Computed values

HSE06 hybrid DFT predicts that Pd2RhAl [P4/mmm] (remark: without LO-TO splitting) has a maximum zone-center phonon frequency (no LO-TO splitting) of 251 cm^-1.

PET-OMAD-S (machine-learned potential) predicts that monoclinic Sc2InAlN4 [No. 10] (+1.2% uniaxial deformation along [100]) has a strain-induced change in total energy of 1.387 meV atom⁻¹ and a stress along the uniaxial loading direction (positive for tension) of 3.431 GPa.

GGA-PBEsol gives rhombohedral KCuF2 [No. 166] a c33 of 73.31 GPa, a c44 of 4.50 GPa, a Poisson's ratio (Voigt–Reuss–Hill average) of 0.401, an isotropic aggregate V_P of 3.200 km s⁻¹, a shear sound speed (polycrystalline) of 1.300 km s⁻¹ and a Debye temperature derived from elastic moduli of 161.0 K.

GGA-PBEsol gives Pt2CoAl3 [P4/mmm] (+0.75% uniaxial strain along [110]) an electronic DOS in a window of about ±0.2 eV centered on the Fermi energy of 0.565 states/eV per atom, a strain-induced change in total energy of 0.515 meV atom⁻¹ and a stress along the uniaxial loading direction (positive for tension) of 1.217 GPa.

SevenNet-l3i5 (machine-learned potential) predicts that Rb2AuI [Fm-3m] has a B_0 of 14 GPa.

PET-OMat-S (machine-learned potential) predicts that cubic Sn2C [No. 225] has a frequency of the lowest Γ-point optical mode (negative values denote imaginary frequencies) of -89.49 cm^-1.

r2SCAN meta-GGA predicts that trigonal PbGe4C [No. 156] has a volumetric mass density of 6.742 g/cm^3, a mean NN distance of 2.279 Å, a unit-cell edge length a of 3.374 Å, a c-axis length of 12.73 Å and an average of the 4 shortest interatomic distances from the Pb site of 3.241 Å.

DD-r2SCANH gives cubic BaSrCaSeO6 [No. 216] a calculated E_g (direct) of 5.741 eV.

GGA-PBEsol predicts that orthorhombic Mg3HfZr2Ni6 [No. 71] has an electronic DOS in a window of about ±0.4 eV centered on the Fermi energy of 0.724 states/eV per atom, a Hill shear modulus of 57.03 GPa, a Young's modulus E in the Hill approximation of 149.8 GPa, a frequency of the highest optical mode at Γ in the computed cell of 306.2 cm^-1, an energy relative to the composition-weighted average of MgZrNi2 and MgHfNi2 in their Fm-3m forms of 0.333 meV atom⁻¹ and a Poisson's ratio (Voigt–Reuss–Hill average) of 0.313.

r2SCAN+rVV10 predicts that CsCoO2 [P4/nmm] (remark: not the ground state; doubtful: it relaxed to a cell whose proportions differ from the given one's by over 8%) has a net magnetization of 1.00 Bohr magnetons per atom.

GGA-PBEsol predicts that monoclinic WMoGe2Si2 [No. 8] has a frequency of the lowest Γ-point optical mode (negative values denote imaginary frequencies) of 138.4 cm^-1, a total EPC strength λ of 0.120 and a mean free path of electrons at 300 K of 24.45 nm.

r2SCAN meta-GGA predicts that trigonal YAlO3 (yttrium monoaluminate) [No. 156] has an E_form of -3.32 eV per atom. Experiment gives YAlO3 (perovskite, Pnma) a formation enthalpy of -1813.4 kJ/mol (298 K).

revTPSS predicts that Li2BaP2 [I4/mmm] has a calculated E_gap of 0.19 eV.

PET-OMAD-S+D3(BJ) (machine-learned potential) predicts that GeS2 [Pna21] has a V/N of 21.4 Å^3/atom. In experiments on GeS2 (I-42d), the volume is 22.88 Å³/atom (diffraction).

HSE06 hybrid DFT predicts that trigonal Mg2YAs2 [No. 164] has a V/N of 22.2 Å^3/atom.

DFT-LDA predicts that rhombohedral As4Se3 (tetraarsenic triselenide) [No. 166] (+1.5% strain along [1-100], no Poisson relaxation) has a calculated E_gap of 0.00 eV.